{"formula": "SrHfN2", "sg": "P4/nmm", "case": "at 20 GPa", "xc": "LDA+U", "calculated band gap [eV]": 1.23}
{"formula": "V3CrO8", "sg": "Cmmm", "xc": "HSE06 hybrid DFT", "calculated band gap [eV]": 0.00}
{"formula": "ordered Mg₀.₅Zn₀.₅O", "sg": "No. 156", "xc": "HSE06@PBE", "calculated band gap [eV]": 3.58, "measured": "Mg0.5Zn0.5O (alloy): band gap 4.5 eV (film)"}
{"formula": "tetragonal O₃W", "sg": "No. 129", "xc": "HSE06@PBE", "calculated band gap [eV]": 2.20, "measured": "O3W (P21/c): band gap 2.8 eV (n-type)"}
{"formula": "3C-CSi", "sg": "No. 216", "case": "uniaxial strain ∥ [001]: +1.2%", "xc": "GW (G0W0@LDA)", "calculated band gap [eV]": 2.19, "measured": "unstrained CSi (3C, F-43m): band gap 2.23 eV"}
{"formula": "CsBe2BO3F2", "sg": "R32", "xc": "HSE06@PBE", "calculated band gap [eV]": 7.65, "measured": "optical gap 8.23 eV (UV absorption edge)"}
{"formula": "Cu₄Na₂S₃", "sg": "No. 12", "case": "+2.4% equibiaxial strain in (010), other strain components zero", "xc": "r²SCAN+rVV10", "remark": "doubtful: the gap is so narrow that the bands may be crossed or inverted", "calculated band gap [eV]": 0.02}
{"formula": "Zr3HfS8", "sg": "P-4m2", "xc": "HSE06@PBE", "calculated band gap [eV]": 1.79}
{"formula": "AlGaS₃", "sg": "No. 12", "xc": "DFT (PBE)", "calculated band gap [eV]": 1.31}
{"formula": "ClLi₄P", "sg": "No. 166", "xc": "rSCAN", "calculated band gap [eV]": 1.09}
{"formula": "S₈Ti₂VW", "sg": "No. 35", "xc": "r2SCAN meta-GGA", "calculated band gap [eV]": 0.00}
{"formula": "B₄N₃Sb", "sg": "No. 25", "xc": "HSE03", "calculated band gap [eV]": 0.00}
{"formula": "S₃Ti", "sg": "No. 11", "xc": "HSE06 hybrid DFT", "calculated band gap [eV]": 1.11, "measured": "band gap 0.9 eV (77 K, photocurrent spectroscopy)"}
{"formula": "Al₅GaP₆", "sg": "No. 6", "xc": "r2SCAN meta-GGA", "calculated band gap [eV]": 1.92}
{"formula": "BaPbZr2O6", "sg": "Pmm2", "xc": "HSE06@PBE", "calculated band gap [eV]": 4.82}
{"formula": "GeN₂OSi", "sg": "No. 8", "xc": "HSE06@PBE", "calculated band gap [eV]": 4.93}